Calculated properties

## trigonal GeS2 (space group P3_121)
DFT (r2SCAN) results
lowest zone-centre optic mode frequency (negative when imaginary): 57.12 cm^-1

## TaPt (space group R-3m)
DFT (PBEsol) results
lowest zone-centre optic mode frequency (negative when imaginary): 88.79 cm^-1
ab-plane electron-phonon resistivity at 300 K: 7.367 uOhm cm
phonon-limited resistivity along the c axis at 300 K: 17.75 uOhm cm
electron-phonon interaction constant lambda: 0.400
electron mean free path at 300 K: 9.111 nm

## tetragonal VGeAs (space group I4mm)
PET-OMAD-S (machine-learned potential) results
lowest zone-centre optic mode frequency (negative when imaginary): 172.3 cm^-1

## tetragonal Al2TeSe4 (space group I4/m), -1% uniaxial strain along [110]
DFT (PBEsol) results
lowest zone-centre optic mode frequency (negative when imaginary): 92.59 cm^-1
mean electronic dielectric constant ε_∞: 9.691
zero-frequency electronic refractive index (directional average): 3.113

## monoclinic BiSbTe5 (space group Cm)
DFT (LDA) results
lowest zone-centre optic mode frequency (negative when imaginary): 37.95 cm^-1

## orthorhombic ScZnRhO4 (space group Imma)
DFT (r2SCAN) results
lowest zone-centre optic mode frequency (negative when imaginary): 124.0 cm^-1

## orthorhombic Ba4SbCl5 (space group Immm), on the lattice of Ba4AsCl5
DFT (PBEsol) results
lowest zone-centre optic mode frequency (negative when imaginary): 17.86 cm^-1

## tetragonal CuO (space group P4_2/mmc), +4.5% biaxial strain in the (100) plane
vdW-DF3-opt2 results
lowest zone-centre optic mode frequency (negative when imaginary): 164.9 cm^-1

## hexagonal BaO (space group P6_3/mmc)
DFT (LDA) results
lowest zone-centre optic mode frequency (negative when imaginary): 75.61 cm^-1

## trigonal MgCd3Te4 (space group P3m1), +1% uniaxial strain along [1-100]
hybrid DFT (HSE06) results
lowest zone-centre optic mode frequency (negative when imaginary): 25.18 cm^-1

## Al4As3Sb (space group P-4m2)
DFT (PBEsol) results
lowest zone-centre optic mode frequency (negative when imaginary): 62.06 cm^-1

## L12 AlCu3
optB88-vdW results
lowest zone-centre optic mode frequency (negative when imaginary): 150.8 cm^-1

## CaMnF6 (space group R-3), +1.5% biaxial strain in the (0001) plane
hybrid DFT (HSE06) results
lowest zone-centre optic mode frequency (negative when imaginary): 43.75 cm^-1

## sanmartinite (ZnWO4), +1.2% uniaxial strain along [001]
DFT (r2SCAN) results
lowest zone-centre optic mode frequency (negative when imaginary): 86.10 cm^-1
mean electronic dielectric constant ε_∞: 4.914
zero-frequency electronic refractive index (directional average): 2.217
lab value: unstrained ZnWO4 (P2/c): refractive index = 2.19 (single crystal, at 633 nm)

## BaCaZn (space group P4/nmm)
PET-OMAD-S (machine-learned potential) results
lowest zone-centre optic mode frequency (negative when imaginary): 32.28 cm^-1

## Be3N2 (space group P63/mmc), -1.2% biaxial strain in the (0001) plane
DFT (r2SCAN) results
lowest zone-centre optic mode frequency (negative when imaginary): 249.0 cm^-1

## orthorhombic Ag2HgGeSe2Te2 (space group Fmm2)
DFT (LDA) results
lowest zone-centre optic mode frequency (negative when imaginary): 14.78 cm^-1

## trigonal Mn2NiPt9 (space group P-3m1), +0.8% biaxial strain in the (0001) plane
PET-OMat-S (machine-learned potential) results
lowest zone-centre optic mode frequency (negative when imaginary): 66.10 cm^-1

## zinc-blende CdSe (space group F-43m), -3% biaxial strain in the (110) plane, other dimensions held
bond-order (force field) results
lowest zone-centre optic mode frequency (negative when imaginary): 245.9 cm^-1

## triclinic ZnC4H4SeS3 (space group P1)
DFT (PBEsol) results
lowest zone-centre optic mode frequency (negative when imaginary): 46.18 cm^-1
mean electronic dielectric constant ε_∞: 4.028
zero-frequency electronic refractive index (directional average): 2.007

## trigonal CaMg2Sb2 (space group P-3m1)
DFT (PBEsol) results
lowest zone-centre optic mode frequency (negative when imaginary): 77.35 cm^-1
average lattice thermal conductivity at 300 K: 5.043 W m⁻¹ K⁻¹
κ_L (⊥ c, 300 K): 5.037 W m⁻¹ K⁻¹
phonon thermal conductivity along the c-axis at 300 K: 5.055 W m⁻¹ K⁻¹
lattice thermal conductivity (κ_xx + κ_yy + κ_zz)/3 at 300 K with one isotope per element: 5.098 W m⁻¹ K⁻¹
lab value: thermal conductivity = 4.55 W/(m K) (polycrystal, 295 K, laser flash)

## Ga3AlP2Sb2 (space group Amm2)
DFT (r2SCAN) results
lowest zone-centre optic mode frequency (negative when imaginary): 49.63 cm^-1
average lattice thermal conductivity at 300 K: 24.84 W m⁻¹ K⁻¹
lattice thermal conductivity (κ_xx + κ_yy + κ_zz)/3 at 300 K with one isotope per element: 25.55 W m⁻¹ K⁻¹

## Rb2SrPb2Se4 (space group C2/m)
SevenNet-l3i5 (machine-learned potential) results
lowest zone-centre optic mode frequency (negative when imaginary): 22.61 cm^-1

## monoclinic Na2Te5 (space group C2/m)
DFT (PBEsol) results
lowest zone-centre optic mode frequency (negative when imaginary): 17.39 cm^-1

## monoclinic IO2F (space group Cc), +3% biaxial strain in the (010) plane
r2SCAN+D3(BJ) results
remark: doubtful: it relaxed to a cell whose proportions differ from the given one's by over 8%
lowest zone-centre optic mode frequency (negative when imaginary): 87.80 cm^-1

## tetragonal Ba2Mg2P2O (space group I4/mmm)
GAM results
lowest zone-centre optic mode frequency (negative when imaginary): 71.77 cm^-1

## monoclinic YNbO4 (space group P2/c), at 7.5 GPa
DFT (PBEsol) results
lowest zone-centre optic mode frequency (negative when imaginary): 146.4 cm^-1
mean electronic dielectric constant ε_∞: 5.061
zero-frequency electronic refractive index (directional average): 2.250

## orthorhombic SrAl2O4 (space group Pnma)
DFT (r2SCAN) results
lowest zone-centre optic mode frequency (negative when imaginary): 102.1 cm^-1

## orthorhombic BaCu2O3 (space group Cmmm)
HSE12 results
lowest zone-centre optic mode frequency (negative when imaginary): 112.2 cm^-1

## trigonal RbLaSnBr6 (space group P312)
DFT (PBEsol) results
lowest zone-centre optic mode frequency (negative when imaginary): 13.77 cm^-1
mean electronic dielectric constant ε_∞: 3.434
zero-frequency electronic refractive index (directional average): 1.853
refractive index difference n_e − n_o: -0.186

## tetragonal Na2InGaTe4 (space group I-42m)
hybrid DFT (HSE06) results
lowest zone-centre optic mode frequency (negative when imaginary): 40.72 cm^-1

## tetragonal V5Fe (space group P4/mmm)
MACE-MPA-0 (machine-learned potential) results
lowest zone-centre optic mode frequency (negative when imaginary): 119.7 cm^-1